Calculated properties

HoS in Fm-3m, (110) surface, 3.9 Å film by revPBE (remark: doubtful) → workfunction 2.82 eV
Pt2Al3 (0001) surface in P-3m1, #164, 15.7-Å-thick slab by PBE → workfunction 4.19 eV
BN (boron nitride) in P-6m2, #187 by rev-vdW-DF2 → volume 8.9 Å³/atom [expt.: BN (F-43m): volume 5.91 Å³/atom (diffraction)]
Cd3S2Se (100) surface in Imm2, #44, 8.4-Å-thick slab by PBEsol → VBM depth below vacuum 5.89 eV
HfGe3Si4O16 in P1, #1 by MACE-MPA-0 (machine-learned potential) → Debye temperature from elastic wave velocities 324.1 K
PbSn2SSe2 (10-10) surface in P-3m1, #164, 10.9-Å-thick slab by PBE → calculated lowest direct bandgap 0.412 eV
Ru2GaBi in P21 by r2SCAN → N(E) within ~0.2 eV of EF 0.630 states/eV per atom
MoTiC2 (11-20) surface in P-6m2, #187, 5.4-Å-thick slab by PBEsol → mean nearest-neighbor separation 2.009 angstrom, min. internuclear distance 1.927 angstrom
NbMoCN in R3m, #160 by optB88-vdW → N(E) within ~0.4 eV of EF 0.429 states/eV per atom
Ta5VC6 (100) surface in C2/m, #12, 13.2-Å-thick slab by LDA → workfunction 3.95 eV
ZrTaC2 in P-3m1, Hf substituting for Zr (site 2 of 2), 1 in 9 by PBEsol → N(E) within ~0.4 eV of EF 0.251 states/eV per atom
ordered In0.6Al0.4P0.2As0.8 (010) surface in Cm, #8, 6.3-Å-thick slab by PBE → conduction band minimum below the vacuum level 4.62 eV
rock-salt LiCl in Fm-3m by PBE → bulk modulus B 34 GPa [expt.: bulk modulus 31.5 GPa (NaCl type, mean cation polyhedral modulus, equals crystal's by symmetry)]
Mg4S2SeTe in Cmmm, neutral Se vacancy, 32-atom cell by B3LYP → calculated widest DOS gap near the Fermi level EF 1.673 eV, calculated energy of the lowest unoccupied state relative to the highest occupied state 1.673 eV
Sc2V (11-20) surface in P-6m2, #187, 9.4-Å-thick slab by PBEsol → mean nearest-neighbor separation 2.773 angstrom, film thickness (nucleus to nucleus) 7.332 angstrom, min. internuclear distance 2.692 angstrom
CoMn (10-10) surface in R-3m, #166, 4.2-Å-thick slab by PBEsol (remark: doubtful) → surface energy γ 3.41 J/m²
InGaAl2P4 in Pm, Hg substituting for In, 1 in 4 by revPBE+D3(BJ) (remark: doubtful: it includes the strain energy of another functional's geometry) → ΔE_sub 1.57 eV
HfNBr (hafnium nitride bromide) in Pmmn, #59, atomically thin sheet, 1L by r2SCAN+rVV10 → conduction band minimum below the vacuum level 3.86 eV
Sn2Pb3Si3 in P3m1, #156 by PBEsol → calculated VBM–CBM gap 0.00 eV
ordered In0.5Al0.5N (100) surface in Pmn2_1, #31, 4.9-Å-thick slab by HSE06@PBE → VBM depth below vacuum 6.01 eV
MgZn2S3 in R3m, #160, In_Zn (site 3 of 4), 1 out of 16 by PBE (remark: doubtful: the moment doesn't fit the electron count, so bands are partly filled on this k-mesh) → net μ_spin per cell 0.736 μ_B, highest spin magnetic moment among all atomic sites 0.130 μ_B
FeNiF4 in Cmmm, (010) surface, 13.4 Å film by PBEsol → workfunction 5.36 eV
Fe3CoPtNi (010) surface in Amm2, #38, 3.7-Å-thick slab by r2SCAN (remark: doubtful: it includes the strain energy of another functional's geometry) → surface energy γ 2.38 J/m²
Mo2N in P63/mmc, neutral C interstitial, 24-atom cell by AM05 → N(E) within ~0.4 eV of EF 0.525 states/eV per atom
Ca3LaSn2 in P-3m1, #164 by PBEsol (remark: doubtful: it includes the strain energy of another functional's geometry) → enthalpy of formation -0.64 eV per atom
ThGeSe in I4/mmm, #139 by r2SCAN → unit-cell edge length a 4.062 angstrom, lattice parameter c 17.64 angstrom
BaSi2 (barium disilicide) in P6/mmm, #191, (11-20) surface, 8.2-Å-thick slab by r2SCAN (remark: doubtful: it includes the strain energy of another functional's geometry) → surface energy γ 0.34 J/m²
Ga2AlP2As in P3m1, #156 by PET-OMat-S (machine-learned potential) → bulk modulus B 72 GPa
ZnSiN2 (zinc silicon nitride) in R3m, #160, V_Si⁰, 28-atom simulation cell, with respect to the elemental phases by r2SCAN+D3(BJ) (remark: doubtful: it includes the strain energy of another functional's geometry) → defect formation enthalpy ΔHf 5.51 eV
ordered Sn0.25Ge0.75S0.25Se0.75 in R3m, #160, V_Sn⁰, cell size N_atoms = 32 by r2SCAN → mean outward relaxation of the nearest neighbours around the defect 0.004 angstrom, maximum atomic displacement in the host lattice 0.737 angstrom
Ti2AlGaO6 in R3 by PBEsol → volume 9.8 Å³/atom
ordered W0.5Mo0.5Se0.5Te1.5 in C2/m, #12, atomically thin sheet, 1L by PBEsol (remark: doubtful) → VBM depth below vacuum 5.05 eV